Calculations on CoNiIn2 [P4/mmm] (-2.4% biaxial strain in the (001) plane) with MACE-MPA-0 (machine-learned potential) (remark: without LO-TO splitting) yield a highest-frequency Γ mode without LO–TO splitting of 182 cm-1.

Calculations on BaSrZrSnO6 [P42/m] with MACE-MPA-0 (machine-learned potential) (remark: without LO-TO splitting) yield a highest-frequency Γ mode without LO–TO splitting of 721 cm-1.

With PET-OMat-S (machine-learned potential), we obtain for ordered Hg0.5Zn0.5S0.5Te0.5 [P3m1] (remark: without LO-TO splitting) a highest-frequency Γ mode without LO–TO splitting of 287 cm-1.

Calculations on Si3C [R3m] with GGA-PBEsol (remark: doubtful: the k-mesh, or the interpolation on it, may be too coarse; without LO-TO splitting) yield a highest-frequency Γ mode without LO–TO splitting of 706 cm-1.

Calculations on C11b TaNi2 with r²SCAN (remark: without LO-TO splitting) yield a highest-frequency Γ mode without LO–TO splitting of 258 cm-1.

Calculations on Li2SnN2 [P-3m1] (+1% uniaxial deformation along [0001]) with GGA-PBEsol (remark: without LO-TO splitting) yield a highest-frequency Γ mode without LO–TO splitting of 573 cm-1.

With MACE-MPA-0 (machine-learned potential), we obtain for Ru3Pd2Ge2Si3 [Cmmm] (remark: without LO-TO splitting) a highest-frequency Γ mode without LO–TO splitting of 270 cm-1.

Calculations on CdSiCS [P3m1] (-1.5% uniaxial strain along [0001]) with SevenNet-0 (machine-learned potential) (remark: without LO-TO splitting) yield a highest-frequency Γ mode without LO–TO splitting of 674 cm-1.

With r²SCAN, we obtain for ordered In0.5Ga0.5Sb [P3m1] (remark: without LO-TO splitting) a highest-frequency Γ mode without LO–TO splitting of 206 cm-1.

With SevenNet-l3i5+D3(BJ) (machine-learned potential), we obtain for ordered AlTe0.25Se0.25S0.5 [P3m1] (remark: without LO-TO splitting) a highest-frequency Γ mode without LO–TO splitting of 521 cm-1.

Calculations on wurtzite magnesium telluride [P63mc] (biaxial ε∥ = +2.4%, (11-20) plane) with GGA-PBE (remark: without LO-TO splitting) yield a highest-frequency Γ mode without LO–TO splitting of 248 cm-1.

Experimentally, unstrained La2O3 (P-3m1) has a highest zone-centre phonon of 408 cm⁻¹ (single crystal, Raman spectroscopy). Calculations on A-type lanthana (biaxial ε∥ = +1%, (0001) plane) with GGA-PBE (remark: without LO-TO splitting) yield a highest-frequency Γ mode without LO–TO splitting of 425 cm-1.

In the lab, unstrained GaAs (F-43m) shows a highest zone-centre phonon of 269.1 cm⁻¹ (polycrystal, 295 K, micro-Raman). Calculations on zinc-blende GaAs [F-43m] (+3% shear strain between [110] and [001]) with GGA-PBEsol (remark: without LO-TO splitting) yield a highest-frequency Γ mode without LO–TO splitting of 267 cm-1.

Experiment gives unstrained Y2O3 (Ia-3) a highest zone-centre phonon of 592 cm⁻¹ (powder, Raman). Calculations on yttria [R-3c] (constrained to the In2O3 lattice) with GGA-PBE (remark: without LO-TO splitting) yield a highest-frequency Γ mode without LO–TO splitting of 650 cm-1.

Calculations on BaSr2Zr3O9 [P-3m1] with r²SCAN (remark: without LO-TO splitting) yield a highest-frequency Γ mode without LO–TO splitting of 820 cm-1.

Calculations on ordered CsCl0.5Br0.5 [P4/mmm] (biaxial ε∥ = -1.5%, (001) plane) with GGA-PBEsol (remark: without LO-TO splitting) yield a highest-frequency Γ mode without LO–TO splitting of 100 cm-1.

With MACE-MPA-0 (machine-learned potential), we obtain for ordered Na0.5K0.5Ta0.5Nb0.5O3 [R3] (remark: without LO-TO splitting) a highest-frequency Γ mode without LO–TO splitting of 768 cm-1.

As measured, unstrained SrTiO3 (cubic perovskite, Pm-3m) has a highest zone-centre phonon of 546 cm⁻¹ (earlier experimental reports). With rigid-ion Morse (force field), we obtain for tetragonal SrTiO3 [I4/mcm] (+2% uniaxial strain along [001]) (remark: doubtful: the result may have an error that comes from the set-up or the analysis; without LO-TO splitting) a highest-frequency Γ mode without LO–TO splitting of 692 cm-1.

Calculations on TaNbNi6 [Pmm2] with SevenNet-l3i5 (machine-learned potential) (remark: without LO-TO splitting) yield a highest-frequency Γ mode without LO–TO splitting of 249 cm-1.

With EAM (force field), we obtain for PtPdCo4 [R-3m] (remark: without LO-TO splitting) a highest-frequency Γ mode without LO–TO splitting of 272 cm-1.

With PET-MAD-S 1.6 (machine-learned potential), we obtain for a sheet of SbVC2 (+1.2% biaxial strain in its plane) (remark: without LO-TO splitting) a highest-frequency Γ mode without LO–TO splitting of 744 cm-1.

Calculations on NaCl-type yttrium monoselenide with MACE-MPA-0 (machine-learned potential) (remark: without LO-TO splitting) yield a highest-frequency Γ mode without LO–TO splitting of 170 cm-1.

Calculations on LiCdC12 [P6/mmm] with GGA-PBE (remark: without LO-TO splitting) yield a highest-frequency Γ mode without LO–TO splitting of 1388 cm-1.

With MS2, we obtain for PbSn [F-43m] (remark: without LO-TO splitting) a highest-frequency Γ mode without LO–TO splitting of 148 cm-1.